Simulation summary

With r2SCAN, we obtain for CuAg2Zn8 [C2/m] an imaginary part of the interband dielectric function at 3 eV of 8.9 and an imaginary part of the interband dielectric function at 5 eV of 3.4.
With r2SCAN, we obtain for LaY4Al2 [R-3m] a V/N of 28.5 A^3/atom.
With r2SCAN, we obtain for orthorhombic Ta14NbMo [Cmmm, No. 65] a reflectivity (450 nm) of 45 %, a reflectivity (550 nm) of 41 %, a reflectivity (633 nm) of 49 % and a reflectivity (650 nm) of 53 %.
With r2SCAN, we obtain for rhombohedral YAu4Zn2Al [R-3m, No. 166] an elastic tensor component C11 of 188 GPa, an elastic tensor component C12 of 98.5 GPa, an elastic tensor component C13 of 86.2 GPa, an elastic tensor component C33 of 111 GPa, an elastic tensor component C44 of 29.0 GPa and an elastic tensor component C14 of -13.0 GPa.
Calculations on monoclinic CrV2Te2Se4 [Pc, No. 7] with r2SCAN+rVV10 yield a Te 5p orbital occupancy per atom of 4.2, a centroid of the occupied Te 5p PDOS (EF = 0) of -3.01 eV, a Se 4p orbital occupancy per atom of 4.4 and a centroid of the occupied Se 4p PDOS (EF = 0) of -2.95 eV.
With r2SCAN, we obtain for monoclinic CuAu6Sn [C2/m, No. 12] a mean Cu Bader volume of 11.6 Å3, a mean Au Bader volume of 18.6 Å3 and a mean Sn Bader volume of 17.7 Å3.
With r2SCAN, we obtain for orthorhombic W3Cr3B4 [Amm2, No. 38] a mean W Bader volume of 13.0 Å3, a mean Cr Bader volume of 9.4 Å3 and a mean B Bader volume of 8.8 Å3.
With r2SCAN, we obtain for Ti4C2SbS [P-6m2] a shear modulus of elasticity of 93.3 GPa, an E-modulus of 235 GPa, a Poisson's ratio (μ) of 0.26, a mass density of 5.60 g/cm3, a B of 163 GPa and a universal anisotropic index of 0.25.
With r2SCAN, we obtain for monoclinic Sr2Ca3Pd2 [C2/m, No. 12] (remark: metallic, and in good metals electrons carry most of the heat) a Pugh's ductility index (B/G) of 2.01, a longitudinal elastic wave velocity (vl) of 3.37 km s⁻¹, a shear wave velocity of 1.84 km s⁻¹, an average sound speed v_avg of 2.05 km s⁻¹, a Debye temperature (ΘD) of 191 K and a lower limit of lattice thermal conductivity of 0.38 W m⁻¹ K⁻¹.
With r2SCAN, we obtain for tetragonal LaAuAl5 [P4/mmm, No. 123] a shear modulus of elasticity of 51.1 GPa, an E-modulus of 126 GPa, a Poisson's ratio (μ) of 0.24, a mass density of 5.56 g/cm3, a B of 79.6 GPa and a universal anisotropic index of 0.27.
With r2SCAN, we obtain for tetragonal SrMgPd2Ga [I-4m2, No. 119] a real part of the dielectric constant at a wavelength of 633 nm of -13 and an imaginary part of the dielectric function at 633 nm of 9.6.
With r2SCAN, we obtain for cubic Ba2DySbO6 [Fm-3m, No. 225] an energy spacing of the two uppermost valence bands of 0.00 eV.
Calculations on V2Co2Ir [P4/mbm] with r2SCAN yield a nearest-neighbour V–Co distance of 2.31 angstrom and a nearest-neighbour Co–Ir distance of 2.59 angstrom.
Calculations on orthorhombic Ca3Zn9Al2 [Immm, No. 71] with r2SCAN yield a Drude plasma frequency of 4.68 eV, an rms band velocity at the Fermi level of 6.41 ×10⁵ m/s, a ρ·λ of 15.3 ×10⁻¹⁶ Ω m², a minimum plasma frequency of 4.11 eV, a largest intraband plasma frequency of 5.51 eV and a resistivity scaling figure of merit ρλ for the best axis of 11.6 ×10⁻¹⁶ Ω m².
Calculations on cubic Mg3ZnN [Pm-3m, No. 221] with r2SCAN yield a bulk modulus K of 79 GPa.
Calculations on monoclinic Zn7Sb2O12 [C2/c, No. 15] with r2SCAN shifted to the HSE06 gap yield a refractive index n (λ → ∞) of 1.93, a high-frequency relative permittivity of 3.73, a RI at 589 nm of 1.97, a birefringence in the long-wavelength limit of 0.031, a birefringence Δn at 589 nm of 0.033 and a direct-transition absorption onset at α = 1 × 10⁴ cm⁻¹ of 3.56 eV.
With r2SCAN, we obtain for tetragonal Ti8In [I4/mmm, No. 139] a ρλ product along the least favorable axis of 23.9 ×10⁻¹⁶ Ω m².
With r2SCAN, we obtain for orthorhombic Ni(O2)F [C222_1, No. 20] a Curie transition temperature of 334 K, a mean-field transition temperature TMF of 458 K, a Weiss constant θ of 458 K and a magnon bandwidth W of 465 meV.
Calculations on tetragonal Ca3HfPt4 [P4/mmm, No. 123] with r2SCAN yield a real part of the dielectric constant at a wavelength of 633 nm of -12 and an imaginary part of the dielectric function at 633 nm of 13.
With r2SCAN+rVV10, we obtain for trigonal CsPbSbBr6 [P312, No. 149] an electron density-of-states effective mass of 0.90 m0, an effective density of states for electrons at T = 300 K of 2.1e+19 per cm³, an energy of the next conduction band above the lowest one of 0.33 eV, a hole mass of 13 m0, a mdh* of 17 m0 and an effective density of states in the valence band at 300 K of 1.8e+21 per cm³.
With r2SCAN, we obtain for tetragonal Sc3VO [P4/mmm, No. 123] a main component Vzz of the EFG tensor at V of 4.27 ×10²¹ V/m², a ηQ(V) of 0.00, a magnitude of e²qQ/h at the V site of 5.37 MHz, a maximum vanadium nuclear quadrupole resonance (NQR) frequency of 1.15 MHz, a main component Vzz of the EFG tensor at O of -2.73 ×10²¹ V/m² and a ηQ(O) of 0.00.
With r2SCAN, we obtain for Li2NdPmSe4 [P2/m] a ΔEf of -1.93 eV atom⁻¹.
With r2SCAN, we obtain for tetragonal SrCaRuO4 [I4mm, No. 107] a spectral position of the reflectivity minimum of 400 nm and a R_min at the reflectivity dip of 15 %.
With r2SCAN+rVV10, we obtain for monoclinic Rb2Li2PaSe4 [C2/m, No. 12] an electron density-of-states effective mass of 10 m0, an effective density of states for electrons at T = 300 K of 8.4e+20 per cm³, an energy offset of the next same-spin conduction band of 0.11 eV, a mdh* of 25 m0, an effective density of states in the valence band at 300 K of 3.1e+21 per cm³ and an energy separation to the next valence band of the same spin of 1.66 eV.
Calculations on orthorhombic YPdAl2 [Cmcm, No. 63] with r2SCAN yield a CIELAB lightness L* of 79, a redness (a*) of 2, a CIELAB b* of 1 and a chroma (C*ab) of 2.
With r2SCAN, we obtain for orthorhombic Zr3Ni6Ge5 [Pmmn, No. 59] an average Zr Bader charge of 1.66 e, an average Ni Bader charge of -0.41 e and an average Ge Bader charge of -0.50 e.
With r2SCAN, we obtain for tetragonal HfNiP2 [P4/nmm, No. 129] (remark: metallic, and in good metals electrons carry most of the heat) a Pugh's ductility index (B/G) of 2.02, a longitudinal elastic wave velocity (vl) of 5.65 km s⁻¹, a shear wave velocity of 3.09 km s⁻¹, an average sound speed v_avg of 3.44 km s⁻¹, a Debye temperature (ΘD) of 424 K and a lower limit of lattice thermal conductivity of 1.1 W m⁻¹ K⁻¹.
Calculations on monoclinic Li2AgBiBr6 [C2, No. 5] with r2SCAN+rVV10 yield a nearest-neighbour Li–Br distance of 2.72 angstrom, a nearest-neighbour Ag–Br distance of 2.84 angstrom and a nearest-neighbour Bi–Br distance of 2.86 angstrom.
With r2SCAN, we obtain for β1-Cu3Al [Fm-3m] a N_3d(EF) of Cu in states/(eV·Cu atom) of 0.090 and a N_3p(EF) of Al in states/(eV·Al atom) of 0.40.
With r2SCAN+U, we obtain for tetragonal AlCrMoO6 [P4_2nm, No. 102] a mean Al Bader volume of 3.2 Å3, a mean Cr Bader volume of 7.6 Å3, a mean Mo Bader volume of 8.3 Å3 and a mean O Bader volume of 11.8 Å3.
With r2SCAN, we obtain for monoclinic BaWO4 (barium tungsten oxide) [P2_1/m, No. 11] a band gap pressure coefficient of 36.1 meV/GPa, a calculated volumetric deformation potential of the energy gap of -1.64 eV, a calculated V(∂Eg^dir/∂V) of -1.64 eV and a B of 45.3 GPa. Measurements on BaWO4 (scheelite, I41/a) find a pressure slope of the gap of 8.9 meV/GPa (direct gap) and a bulk modulus of 57 GPa (powder x-ray diffraction under pressure).
Calculations on trigonal LiCdSBr [P3m1, No. 156] with r2SCAN+rVV10 yield an average electron effective mass of 0.24 m0.